Computed values

Crystal & Space group & Case & Theory & Calculated band gap [eV] & expt. \\
\hline
In3AlAs2Sb2 & Cmm2 & - & HSE06 & 0.5 & - \\
Ag4Al & Immm, #71 & external pressure of 15 GPa & HSE06 & 0.0 & - \\
PdPt5Sn2 & I4/mmm, #139 & - & PBEsol & 0.0 & - \\
AgIn2AsS2 & I-4m2, #119 & - & SOGGA11 & 0.6 & - \\
Ga2B2P3Sb & R3m & on the lattice of Al2B2P3Sb & mTASK & 1.1 & - \\
ScGaN2 & Pmn2_1, #31 & - & HSE06 & 3.7 & - \\
magnesium dioxide & Pa-3, #205 & +3% [001] uniaxial strain, lateral dimensions fixed & AM05 & 3.8 & MgO2 (Pa-3): optical gap 4.41 eV (nanostructure, UV-Vis absorption) \\
zinc molybdenum oxide & I4_1/a, #88 & - & DD-RSH-CAM & 4.1 & ZnMoO4 (P2/c): band gap 3.17 eV (powder, diffuse reflectance) \\
MgZr3N & Pmmm, #47 & -1.2% uniaxial deformation along [100] & PBEsol & 0.0 & - \\
NiCuAl & Cmcm, #63 & (010) plane strained biaxially by -1.2% & HSE06 & 0.0 & - \\
PbCdSnS3 & P3m1, #156 & (0001) plane strained biaxially by -1.5% & HSE06 & 0.7 & - \\
LuCu4In & F-43m, #216 & - & OFR2 & 0.0 & - \\